Computed values

We ran DFT (LDA) on Ge1 Nb6 Pb1 (P-6m2) (lattice fixed to that of V6PbGe) and found that its density of states within about 0.2 eV of the Fermi energy is 0.980 states/eV per atom.
In the lab, unstrained TeO2 (alpha-TeO2 (paratellurite), P41212) shows a smallest direct gap of 3.79 eV (powder, diffuse reflectance spectroscopy). We ran HSE06@PBE on gamma-TeO2 (P212121) (+0.8% uniaxial strain along [100]) and found that its calculated lowest direct bandgap is 4.369 eV.
When In0.5Al0.5N (alloy, wurtzite, P63mc) is measured, the optical gap is 2.56 eV (film, sputtered on sapphire, degenerate n-type 10^20-10^21 cm-3, Burstein-Moss shifted). When ordered In0.5Al0.5N (P3m1) (+1% (0001) biaxial strain, out-of-plane dimension fixed) is calculated with PBE+D3, the calculated energy gap is 0.90 eV.
Experiment gives unstrained AlSb (F-43m) a hole mass of 0.4 m_e. When cubic AlSb (+2.4% (111) biaxial strain, out-of-plane dimension fixed) is calculated with DFT-PBE, the harmonic mean of the directional hole effective masses is 0.139 m₀, the strain-induced change in total energy is 12.16 meV/atom and the mean in-plane stress σ∥ (positive = tensile) is 2.642 GPa.
We ran r2SCAN+D4 on Al1 As3 Bi1 In3 (Amm2) and found that its bulk elastic modulus is 54 GPa.
We ran GW (G₀W₀@PBE) on Ca3 P2 (P-3m1) (ε_[11-20] = +2%, uniaxial) and found that its calculated energy gap is 1.64 eV.
We ran PET-MAD-S 1.6 (machine-learned potential) on Ga1 O6 Sc3 (R3) (biaxial ε∥ = +1.5%, (11-20) plane) and found that its atomic volume is 11.3 A^3/atom.
When unstrained Ba3PbO (Pm-3m) is measured, the volume is 32.54 Å³/atom (diffraction). When inverse perovskite Ba3PbO (Pm-3m) (biaxial ε∥ = -2.4%, (001) plane) is calculated with PBE+D3(BJ), the atomic volume is 31.5 A^3/atom.